When Co2RuSi2 (space group I4/mmm, #139) is calculated with PET-OMat-S (machine-learned potential), the atomic volume is 12.4 Å³/atom. We ran PET-MAD-S 1.6 (machine-learned potential) on CaCo2Si2 (space group I4/mmm, #139) (+1.2% biaxial strain in the (001) plane) and found that its atomic volume is 14.9 Å³/atom. We ran r²SCAN on Al3In2NAs4 (space group Imm2, #44) and found that its atomic volume is 21.9 Å³/atom. We ran GGA-PBEsol on Mo2PtNi (space group Cmmm, #65) and found that its atomic volume is 13.9 Å³/atom. When Al4PAs2Sb (space group P-42m, #111) is calculated with PET-OMAD-S (machine-learned potential), the atomic volume is 23.7 Å³/atom. When MgAg2SnS4 (space group P-42m, #111) is calculated with SevenNet-l3i5 (machine-learned potential), the atomic volume is 24.6 Å³/atom. We ran HSE on Cs2KTlCl6 (space group Fm-3m, #225) and found that its atomic volume is 35.0 Å³/atom. When dinitrogen oxide (N2O) (space group Pnma, #62) is calculated with DFT-LDA, the atomic volume is 12.9 Å³/atom. When Ir2TiAl4 (space group R-3m, #166) is calculated with GGA-PBEsol, the atomic volume is 15.2 Å³/atom. When PbZn3TeSe3 (space group Pm) is calculated with HSE, the atomic volume is 27.4 Å³/atom. When RbLaSe2 (space group P-3m1, #164) is calculated with PET-OMAD-S (machine-learned potential), the atomic volume is 33.5 Å³/atom. When RbLaSe2 (R-3m) is measured, the volume is 33.60 Å³/atom (153 K, diffraction). We ran HSE on Li2CuRh3S6 (space group R-3, #148) and found that its atomic volume is 15.4 Å³/atom. We ran rVV10 on Zn3CdAt8 (space group P-3m1, #164) and found that its atomic volume is 36.7 Å³/atom. We ran PET-OMat-S (machine-learned potential) on Pt2CoIn (space group P4/mmm, #123) and found that its atomic volume is 15.7 Å³/atom. When SrRu2GeP (space group I4mm, #107) is calculated with HSE, the atomic volume is 18.2 Å³/atom. We ran vdW-DF-cx on Pt4Sn (space group I4/m, #87) and found that its atomic volume is 16.2 Å³/atom. When Ge3C (space group P3m1, #156) is calculated with r²SCAN, the atomic volume is 17.1 Å³/atom. We ran BEEF-vdW on Pt3Al (space group I4/mcm) and found that its atomic volume is 15.3 Å³/atom. When MgZnSSe (space group P63mc) (at 2 GPa) is calculated with DFT-LDA, the atomic volume is 21.1 Å³/atom. We ran DFT-LDA on Pb2GeSn (space group Pmm2) and found that its atomic volume is 32.2 Å³/atom. We ran HSE on BeTe (space group P42/mnm) (at 1 GPa) and found that its atomic volume is 23.0 Å³/atom. When CuAgZnSiSe4 (space group I-4, #82) is calculated with r²SCAN, the atomic volume is 22.6 Å³/atom. We ran GGA-PBEsol on HfRu2Sb2 (space group I4/mmm, #139) and found that its atomic volume is 19.4 Å³/atom. When ScRhAg2 (space group I4/mmm, #139) is calculated with DFT-LDA, the atomic volume is 15.8 Å³/atom.